Computed values

1. cadmium(II) telluride (CdTe), at 4 gigapascals: PBEsol Voigt–Reuss–Hill shear modulus 12.17 GPa, VRH-averaged elastic modulus E 34.19 GPa, elastic modulus C11 69.11 GPa, elastic modulus C12 55.44 GPa, elastic modulus C44 17.89 GPa; vs expt.: CdTe (F-43m) at ambient pressure: shear modulus = 14.2 GPa, Young's modulus = 36.5 GPa, C44 = 20.18 GPa (single crystal, 300 K); CdTe (cubic, F-43m) at ambient pressure: C12 = 36.7 GPa; CdTe (zincblende, F-43m) at ambient pressure: C11 = 53.51 GPa (298 K)
2. Pb3Sn2Se4Te [R3m], +2.25% shear strain between [0001] and [1-100]: HISS calculated minimum direct energy gap 0.596 eV
3. Nb-W-Ir compound NbWIr6 [P-6m2, #187]: r2SCAN+D3(BJ) ΔH_f -0.53 eV atom⁻¹
4. Ta-Pt-Cu compound TaPtCu4 [F-43m, #216]: SevenNet-l3i5 (machine-learned potential) incompressibility 200 GPa
5. FeCoNi3 [Cm]: PBEsol+DMFT maximum long-time d-shell magnetic moment in the paramagnetic phase 1.960 Bohr magnetons, largest instantaneous d-electron local moment 2.458 Bohr magnetons
6. magnesium beryllium zinc sulfide (MgBeZn2S4) [R3m, #160]: LDA+U calculated band gap 2.89 eV
7. stannite AZTS, ε_biax = -1% in the (110) plane: HSE06 V/N 23.0 Å³ per atom
8. Sr-Ag-Au compound SrAg2Au2 [I4/mmm, #139]: HSE06 calculated band gap 0.00 eV
9. Pd-Co-Sn compound PdCo2Sn4 [R-3m, #166]: r2SCAN+rVV10 average DOS within approximately ±0.2 eV of the Fermi level 0.557 states/eV per atom
10. Sr2OS [R-3m, #166]: PBEsol V/N 21.3 Å³ per atom
11. Cs3RhF6 [R-3]: PET-MAD-S 1.6 (machine-learned potential) Voigt–Reuss–Hill shear modulus 9.11 GPa, VRH-averaged elastic modulus E 25.16 GPa, elastic modulus C11 47.74 GPa, elastic modulus C12 31.69 GPa, elastic modulus C13 27.25 GPa, elastic modulus C33 47.79 GPa
12. V2GaC MAX phase, (0001) plane strained biaxially by +3%, remaining dimensions unchanged: r2SCAN+SOC calculated band gap 0.00 eV
13. Ti2Ru3Al [P4/mmm], +1.2% biaxial strain in the (001) plane: r2SCAN+SOC strain energy per atom 5.755 meV atom⁻¹, half-trace of the in-plane stress tensor (compression negative) 5.380 GPa
14. cobalt silver telluride (CoAgTe4) [P2/m, #10], at 1 gigapascals: LDA lowest q = 0 optical phonon frequency ν_opt (minus sign if imaginary) 71.50 1/cm
15. hexagonal Sb2Te [P-3m1], +1.6% uniaxial strain along [1-100]: r2SCAN+D3(BJ) V/N 31.8 Å³ per atom
16. barium phosphide (Ba2P) [Fm-3m, #225]: PBEsol (remark: without LO-TO splitting) top zone-centre optical mode 189 1/cm
17. V-Ru-Ag-Au compound VRuAgAu [Pmmm, #47]: PBEsol (remark: doubtful) mean Fermi velocity ⟨v_F⟩ 2.742 10⁵ m/s
18. Mg-Y-Au-Cu compound MgYAuCu [F-43m, #216]: PBEsol V/N 18.9 Å³ per atom
19. orthorhombic lanthanum yttriate: PBEsol (remark: without LO-TO splitting) top zone-centre optical mode 604 1/cm
20. LaPt2Zn3 [P6/mmm]: r2SCAN room-temperature resistivity 12.8 μΩ·cm
21. indium aluminum telluride (InAlTe2) [Cm, #8]: rVV10 lowest q = 0 optical phonon frequency ν_opt (minus sign if imaginary) 24.96 1/cm
22. Ga2GeO5 [Cmcm, #63]: optPBE-vdW (remark: doubtful: it includes the strain energy of another functional's geometry) ΔH_f -1.86 eV atom⁻¹
23. lithium magnesium vanadium oxide (LiMgVO4) [Cmcm, #63]: r2SCAN ΔH_f -2.78 eV atom⁻¹
24. HfMoSe2Te2 [P-3m1, #164]: rVV10 incompressibility 37 GPa
25. K2ZnGeCl6 [R3, #146]: B3LYP lowest q = 0 optical phonon frequency ν_opt (minus sign if imaginary) 36.10 1/cm
26. hafnium tin platinum sulfide (HfSnPtS6) [P3m1, #156]: r2SCAN+D3(BJ) lowest q = 0 optical phonon frequency ν_opt (minus sign if imaginary) 22.23 1/cm
27. silver gallium aluminum oxide (Ag2GaAlO4) [I-4, #82]: r2SCAN electron effective mass 0.30 m0
28. hafnium vanadium carbide (HfV2C3) [P-3m1, #164]: PBEsol V/N 9.9 Å³ per atom
29. copper gallium aluminum oxide (Cu2GaAlO4) [Pmma, #51]: PBEsol ΔH_f -1.74 eV atom⁻¹
30. Pd-Pt-Ag-Ga compound PdPtAgGa [I4/mmm, #139], (001) plane strained biaxially by +2%, remaining dimensions unchanged: HSE06 calculated band gap 0.00 eV
31. La2AsO2 [I4/mmm]: r2SCAN lowest q = 0 optical phonon frequency ν_opt (minus sign if imaginary) 75.64 1/cm
32. rubidium lithium zirconium fluoride (RbLiZrF6) [P312, #149], using the CsLiZrF6 cell parameters: r2SCAN average distance from each atom to its closest neighbor 2.132 Å, average Rb-site bond length (6 nearest neighbors) 2.970 Å